r2SCAN meta-GGA run on NaKAuAs (space group Ama2) finished: lowest optical phonon at the zone centre (negative if imaginary) = 46.72 cm⁻¹
GLLB-SC run on MgSnHg2S4 (space group I-42m) finished: electron effective mass = 0.49 electron masses
PET-OMat-S (machine-learned potential) run on silver diphosphide (AgP2) (space group P21/c), under biaxial strain of +1% in the (100) plane finished: volume = 19 Å³ per atom; vs experiment: unstrained AgP2 (P21/c): volume = 18.76 Å³/atom (diffraction)
HSE06 hybrid DFT run on ZnLaNi2As2 (space group P-3m1) (remark: without LO-TO splitting) finished: highest zone-center phonon = 207 cm⁻¹